1. orthorhombic Sc₃CoB₄ (Immm): PBE unit-cell edge length a 3.974 angstrom, unit cell dimension b 5.131 angstrom, c 10.25 angstrom
2. rhombohedral ordered Sc₀.₇₅Al₀.₂₅N (R3̄m): PBEsol unit-cell edge length a 3.097 angstrom, c 30.16 angstrom, density 4.333 g/cm^3, mean distance to the closest neighbouring atom 2.174 angstrom, shortest Al–neighbor distance in the first coordination shell 2.113 angstrom, longest Al–neighbour distance in the first coordination sphere 2.113 angstrom
3. trigonal InVC₂ (P3m1), uniaxially strained by -2% along [0001]: PBE unit-cell edge length a 3.523 angstrom, c 10.33 angstrom, density 5.675 g/cm^3, mean distance to the closest neighbouring atom 1.993 angstrom, shortest C–neighbor distance in the first coordination shell 1.829 angstrom, longest C–neighbour distance in the first coordination sphere 2.206 angstrom
4. LiGd4CuO7 (C2/m): PBE+U unit-cell edge length a 12.34 angstrom, unit cell dimension b 3.783 angstrom, c 8.168 angstrom, β (conventional cell) 108.7 degrees
5. IrCo2Ni (P3m1): PBEsol unit-cell edge length a 2.583 angstrom, c 8.068 angstrom, density 13.14 g/cm^3, mean distance to the closest neighbouring atom 2.462 angstrom
6. monoclinic MnFeCo₂ (P2/m), biaxial ε∥ = +1.2%, (010) plane: PBEsol unit-cell edge length a 2.458 angstrom, unit cell dimension b 3.915 angstrom, c 4.670 angstrom, density 8.557 g/cm^3, mean distance to the closest neighbouring atom 2.404 angstrom, shortest Fe–neighbor distance in the first coordination shell 2.399 angstrom
7. monoclinic Zr₂NiZnAl₂ (C2/m): PBEsol unit-cell edge length a 9.897 angstrom, unit cell dimension b 3.807 angstrom, c 5.247 angstrom, density 6.059 g/cm^3, mean distance to the closest neighbouring atom 2.556 angstrom, β (conventional cell) 91.94 degrees
8. MnNbAs2 (P-3m1), +2% biaxial strain in the (0001) plane: PBEsol unit-cell edge length a 3.481 angstrom, c 6.127 angstrom, density 7.688 g/cm^3, mean distance to the closest neighbouring atom 2.484 angstrom, shortest Mn–neighbor distance in the first coordination shell 2.437 angstrom, longest Mn–neighbour distance in the first coordination sphere 2.437 angstrom
9. tetragonal Mn₂NiGaN (P4/mmm): PBEsol unit-cell edge length a 3.713 angstrom, c 3.821 angstrom, density 7.951 g/cm^3, mean distance to the closest neighbouring atom 2.021 angstrom
10. tetragonal Sr₂TiSnO₆ (I4/m): PBEsol unit-cell edge length a 5.585 angstrom, c 8.030 angstrom, density 5.806 g/cm^3, mean distance to the closest neighbouring atom 2.092 angstrom
11. hexagonal cesium cadmium bromide (P6₃/mmc): PBEsol unit-cell edge length a 7.619 angstrom, c 6.705 angstrom, density 4.779 g/cm^3, mean distance to the closest neighbouring atom 2.977 angstrom, shortest Br–neighbor distance in the first coordination shell 2.769 angstrom, longest Br–neighbour distance in the first coordination sphere 2.769 angstrom [observed: a = 7.675, c = 6.722 Å (X-ray diffraction), density 4.77 g/cm³ (hexagonal)]
12. tetragonal Ba₂NbSnO₆ (P4/mmm): PBE unit-cell edge length a 4.193 angstrom, c 8.445 angstrom, density 6.513 g/cm^3, mean distance to the closest neighbouring atom 2.231 angstrom, shortest Ba–neighbor distance in the first coordination shell 2.969 angstrom, longest Ba–neighbour distance in the first coordination sphere 2.980 angstrom
13. tetragonal Sr₂ScTaO₆ (P4/mmm): PBE unit-cell edge length a 4.071 angstrom, c 8.239 angstrom, density 6.045 g/cm^3, mean distance to the closest neighbouring atom 2.150 angstrom
14. Fe3Pt2Ni3 (Pmmm): PBEsol unit-cell edge length a 3.633 angstrom, unit cell dimension b 3.665 angstrom, c 7.230 angstrom, density 12.66 g/cm^3, mean distance to the closest neighbouring atom 2.561 angstrom, shortest Pt–neighbor distance in the first coordination shell 2.556 angstrom
15. trigonal ZnCd₅Te₆ (P31m): r²SCAN unit-cell edge length a 7.927 angstrom, c 7.511 angstrom, density 5.659 g/cm^3, mean distance to the closest neighbouring atom 2.760 angstrom, shortest Te–neighbor distance in the first coordination shell 2.662 angstrom, longest Te–neighbour distance in the first coordination sphere 2.856 angstrom
16. SnGe (R3m), +1.6% biaxial strain in the (0001) plane: PBEsol unit-cell edge length a 4.386 angstrom, c 52.85 angstrom, density 5.412 g/cm^3, mean distance to the closest neighbouring atom 2.612 angstrom, shortest Ge–neighbor distance in the first coordination shell 2.468 angstrom, longest Ge–neighbour distance in the first coordination sphere 2.675 angstrom